Calculations on zinc-blende ZnSe (-0.75% biaxial strain in the (001) plane) with DFT-PBE yield an atomic volume of 23 Å³ per atom. In the lab, unstrained ZnSe (F-43m) shows a volume of 22.55 Å³/atom (diffraction).

Calculations on NbTa3C4 (space group Cmmm) with DFT-PBEsol yield an atomic volume of 11 Å³ per atom.

With PET-OMAD-S (machine-learned potential), we obtain for Ga2SbP (space group P-4m2) an atomic volume of 24 Å³ per atom.

Calculations on beta-Sn (space group I41/amd) (at 3 GPa) with DFT-r2SCAN yield an atomic volume of 26 Å³ per atom. Measurements on Sn (I41/amd) at ambient pressure find a volume of 27.06 Å³/atom (298 K, diffraction).

Calculations on Mg2BaSb2 (space group P-3m1) with DFT-PBEsol yield an atomic volume of 32 Å³ per atom. As measured, it has a volume of 31.92 Å³/atom (diffraction).

With DFT-PBE, we obtain for SrZn2Sb2 (space group P-3m1) (+3% biaxial strain in the (0001) plane) an atomic volume of 29 Å³ per atom. Measurements on unstrained SrZn2Sb2 (P-3m1) find a volume of 27.06 Å³/atom (diffraction).

With SevenNet-0 (machine-learned potential), we obtain for K4ZnAs2 (space group R-3m) (at 0.5 GPa) an atomic volume of 36 Å³ per atom. Experiment gives K4ZnAs2 (R-3m) at ambient pressure a volume of 36.67 Å³/atom (293 K, diffraction).

Calculations on anatase TiO2 (space group I41/amd) (at 1.5 GPa) with PET-OMAD-S (machine-learned potential) yield an atomic volume of 11 Å³ per atom. As measured, TiO2 (I41/amd) at ambient pressure has a volume of 11.35 Å³/atom (298 K, diffraction).

With PET-OMAD-S (machine-learned potential), we obtain for cubic ZnS (at 4.5 GPa) an atomic volume of 18 Å³ per atom. Experimentally, ZnS (F-43m) at ambient pressure has a volume of 19.84 Å³/atom (diffraction).

Calculations on Al2AsSb (space group P-4m2) with DFT-r2SCAN yield an atomic volume of 26 Å³ per atom.

With PET-MAD-S 1.6 (machine-learned potential), we obtain for GaScYN3 (space group P3m1) (-2.25% biaxial strain in the (0001) plane) an atomic volume of 11 Å³ per atom.

With RPBE, we obtain for zinc-blende ZnO (+1.5% biaxial strain in the (001) plane) an atomic volume of 13 Å³ per atom. Experimentally, unstrained ZnO (P63mc) has a volume of 11.80 Å³/atom (diffraction).

With DFT-PBEsol, we obtain for ScLiO2 (space group I41/amd) an atomic volume of 10 Å³ per atom.

Calculations on γ-AlTi (space group P4/mmm) (at 2 GPa) with DFT-PBEsol yield an atomic volume of 16 Å³ per atom.

With GFN1-xTB (tight binding), we obtain for zinc-blende GaP (space group F-43m) (at 2 GPa) an atomic volume of 22 Å³ per atom. In the lab, GaP (F-43m) at ambient pressure shows a volume of 20.24 Å³/atom (diffraction).

With DFT-PBE, we obtain for LaAg3B2 (space group P6/mmm) an atomic volume of 16 Å³ per atom.

With SevenNet-0 (machine-learned potential), we obtain for PdHf2 (space group I4/mmm) (-0.5% biaxial strain in the (001) plane) an atomic volume of 20 Å³ per atom. As measured, unstrained PdHf2 (I4/mmm) has a volume of 19.48 Å³/atom (diffraction).

With PET-MAD-S 1.6 (machine-learned potential), we obtain for AlScAs2 (space group P3m1) an atomic volume of 26 Å³ per atom.

With DFT-PBEsol, we obtain for SrLaBi (space group Imm2) an atomic volume of 35 Å³ per atom.

Calculations on hexagonal ReB2 (space group P63/mmc) (+1% uniaxial strain along [0001]) with DFT-r2SCAN yield an atomic volume of 9 Å³ per atom. Experiment gives unstrained ReB2 (P63/mmc) a volume of 9.08 Å³/atom (diffraction).

Calculations on rock-salt CaTe (-1% biaxial strain in the (111) plane) with TPSS yield an atomic volume of 32 Å³ per atom. In experiments on unstrained CaTe (Fm-3m), the volume is 31.93 Å³/atom (diffraction).

Calculations on GaAlN2 (space group P4/mmm) (+0.75% uniaxial strain along [110]) with DFT-PBEsol yield an atomic volume of 9 Å³ per atom.

Calculations on CsCl-type CsI with DFT-PBEsol yield an atomic volume of 46 Å³ per atom. Measurements on it find a volume of 47.62 Å³/atom (diffraction).

Calculations on shandite-type Sn2Ni3S2 (+1.2% uniaxial strain along [0001]) with DFT-r2SCAN yield an atomic volume of 16 Å³ per atom. Measurements on unstrained Sn2Ni3S2 (R-3m) find a volume of 16.19 Å³/atom (diffraction).